Ca2Pt3O8 (R-3m): theory against experiment

Volume. Calculations give 13.09 Å³/atom with HSE, 13.68 Å³/atom with SevenNet-0 (machine-learned potential), 13.21 Å³/atom with r²SCAN, 13.07 Å³/atom with r2SCAN+rVV10, 13.17 Å³/atom with WC, 13.58 Å³/atom with GGA-PBE and 12.79 Å³/atom with DFT-LDA. In the lab it is 13.13 Å³/atom (diffraction).

Lattice constant a. Calculations give 6.192 Å with DFT-LDA and 6.293 Å with GGA-PBE. Measurements give 6.196 Å (diffraction).

Lattice constant c. Calculations give 15.44 Å with GGA-PBE and 15.02 Å with DFT-LDA. In the lab it is 15.404 Å (diffraction).